1. chromium(III) tantalate (P2/m, monoclinic): r2SCAN+U average volume per atom 11.4 Å³ per atom
2. zinc titanium nitride (Pna2₁, orthorhombic): DFT-r2SCAN average volume per atom 12.0 Å³ per atom
3. Ga₄GeSe₄ (Pa3̄, cubic): HSEsol average volume per atom 23.0 Å³ per atom
4. WSb6O12 (R-3): DFT-r2SCAN average volume per atom 16.6 Å³ per atom
5. KLi₂TaTe₄ (I4̄2m, tetragonal): HSE06+D3 average volume per atom 30.9 Å³ per atom
6. BaZr₂Ti₄O₁₃ (C2/m, monoclinic): r2SCANh average volume per atom 13.9 Å³ per atom
7. Sr₄Cu₂O₇ (P4/mbm, tetragonal): r2SCAN+U average volume per atom 14.4 Å³ per atom
8. rhombohedral potassium metaniobate: DFT-r2SCAN average volume per atom 13.0 Å³ per atom [measured: KNbO3 (P4mm): volume = 12.98 Å³/atom (diffraction)]
9. TiFeIrGa (F4̄3m, cubic): DFT-r2SCAN average volume per atom 13.3 Å³ per atom
10. RbAu₂PO₄ (I4̄2d, tetragonal): DFT-r2SCAN average volume per atom 29.6 Å³ per atom
11. Sc₂SnSe₄ (Cmcm, orthorhombic): r2SCAN+rVV10 average volume per atom 24.1 Å³ per atom
12. AlIrSe3 (R-3): r2SCAN+rVV10 average volume per atom 19.8 Å³ per atom
13. Mg₃B₂O₂ (R3̄m, rhombohedral): rev-vdW-DF2 average volume per atom 9.6 Å³ per atom
14. KAcTe2 (R-3m): r2SCAN+rVV10 average volume per atom 40.7 Å³ per atom
15. CdZnSn₂Sb₄ (I4̄, tetragonal): r2SCAN+rVV10 average volume per atom 32.7 Å³ per atom
16. K2BeGeS4 (C2): DFT-r2SCAN average volume per atom 25.2 Å³ per atom
17. Y₃P₂Te (P3̄m1, trigonal): r2SCAN+rVV10 average volume per atom 24.6 Å³ per atom
18. CuB₆Se₂ (C2/c, monoclinic): DFT-r2SCAN average volume per atom 12.5 Å³ per atom
19. Ni3SeS2 (Imm2): DFT-r2SCAN average volume per atom 16.7 Å³ per atom
20. dititanium trioxide (P1̄, triclinic): r2SCAN+U average volume per atom 10.8 Å³ per atom [measured: Ti2O3 (R-3c): volume = 10.53 Å³/atom (diffraction)]
21. Cu₂AlBTe₄ (I4̄, tetragonal): DFT-r2SCAN average volume per atom 24.5 Å³ per atom
22. MgCdZnAs₂ (P3m1, trigonal): r2SCAN+rVV10 average volume per atom 21.6 Å³ per atom
23. (NF₃)(CF₄) (Cm, monoclinic): HSE06+D3 average volume per atom 16.0 Å³ per atom
24. Nb₄WSi₃ (I4/mcm, tetragonal): DFT-r2SCAN average volume per atom 15.6 Å³ per atom
25. Tl₂Pt₃S₄ (Fddd, orthorhombic): DFT-r2SCAN average volume per atom 23.2 Å³ per atom
26. Ni₃Ga₃Si₄ (Im3̄m, cubic): DFT-r2SCAN average volume per atom 13.5 Å³ per atom
27. IrPdPt (P4/nmm, tetragonal): r2SCAN+rVV10 average volume per atom 14.6 Å³ per atom
28. SrC3F (P-3m1): DFT-r2SCAN average volume per atom 13.0 Å³ per atom
29. ZrPd₂Be₃ (P6/mmm, hexagonal): r2SCAN+rVV10 average volume per atom 13.1 Å³ per atom
30. CdSnS (Pmn2₁, orthorhombic): r2SCAN+rVV10 average volume per atom 28.1 Å³ per atom
31. TaVRe₂ (Fm3̄m, cubic): DFT-r2SCAN average volume per atom 15.1 Å³ per atom
32. scandium sesquiselenide (Fddd, orthorhombic): DFT-HSE06 average volume per atom 24.2 Å³ per atom